Compound, Space group, System, Method, Remark, Result, expt.
Sb2Se3 (antimony triselenide), "Pnma, No. 62", "two-dimensional (2D) nanosheet, thickness of 2 layers", PBE+D3, -, VBM depth below vacuum 5.18 eV, "Sb2Se3 (orthorhombic, Pbnm setting, Pnma): ionisation energy = 5.13 eV ((100) face, XPS valence band edge and secondary electron cut-off)"
Bi2AlIn, "R-3m, No. 166", "(11-20) slab, 8.5 Å slab", rev-vdW-DF2, -, computed E_g 0.00 eV, -
SnSi5C6, "P3m1, No. 156", "neutral missing Si atom (site 2 of 5), supercell of 36 atoms", revPBE, "doubtful: the moment doesn't fit the electron count, so bands are partly filled on this k-mesh", total spin moment m_s of the cell 0.703 μ_B; highest spin moment of any atom 0.318 μ_B, -
Ge5Si, "Imm2, No. 44", "(010) slab, film thickness: 12.0 Å, termination: H", PBEsol, -, "distance between the slab's top and bottom atomic planes, not counting H 9.882 Å; d_min (non-H atoms only) 2.394 Å", -